Formula	Space group	System	Functional	Remark	Result	lab value
NaBaTiBiO6	F-43m	pressurized to 12 GPa	DFT (PBE)	-	lattice constant a 7.981 Å; density 6.704 g/cm³; mean distance to the nearest neighbour 2.121 Å	-
VHfAs2Cl2	P2/m	pressurized to 0.5 GPa	DFT (LDA)	-	calculated band gap 0.00 eV	-
Cd3HgZn2Te6	P3m1	pressurized to 3 GPa	BLYP	-	mean electron mass 0.06 electron masses	-
K2Al2SO3	R-3m	-	SevenNet-0 (machine-learned potential)	-	energy of formation -2.24 eV per atom	-
Al	-	-	DFT (PBE)	-	density of states within about 0.2 eV of the Fermi level 0.396 states/eV per atom; mean Fermi velocity 15.07 10⁵ m/s	-
CdTaVO6	P-1	P-1 order with 67% unlike pairs	DFT (PBEsol)	-	volume 12.6 Å³ per atom	-
chalcopyrite MgSiN2	I-42d	pressurized to 7.5 GPa	DFT (PBE)	-	static permittivity 8.6	MgSiN2 (Pna21) at ambient pressure: static permittivity = 9.5 (powder)
ordered Ta0.5Nb0.5Co3	P-6m2	-	DFT (PBEsol)	-	volume 11.5 Å³ per atom	-
TiCo	Pm-3m	-	vdW-DF-cx	-	density of states within about 0.2 eV of the Fermi level 1.240 states/eV per atom; mean Fermi velocity 3.200 10⁵ m/s; spin polarisation near the Fermi level 0.81 %; largest spin moment on one atom 0.584 μB	-
RbLi2CuO2	I4mm	-	AM05	-	energy of formation -1.25 eV per atom	-
MgCd2ZnSe4	Cm	-	DFT (PBEsol)	-	mean electron mass 0.10 electron masses	-
KNaO	F-43m	pressurized to 5 GPa	HSE06@PBE	-	calculated band gap 3.52 eV	-
PbCd3S2Se2	Cm	(100) in-plane biaxial strain of -2%	DFT (PBEsol)	-	hole mass (harmonic mean over directions) 0.802 m_e; energy relative to the unstrained cell 2.889 meV/atom; mean in-plane stress, positive in tension -0.485 GPa	-
ordered ZnS0.8Te0.2	R3m	-	Stillinger-Weber (force field)	-	volume 21.8 Å³ per atom	-
antifluorite Li2S	-	(001) in-plane biaxial strain of +1%	DFT (PBEsol)	without LO-TO splitting	top optical phonon 387 cm⁻¹	unstrained Li2S (Fm-3m): highest zone-centre phonon = 373 cm⁻¹ (powder, Raman spectroscopy)
Hf2MnNi	P4/mmm	-	DFT (PBE)	-	calculated band gap 0.00 eV	-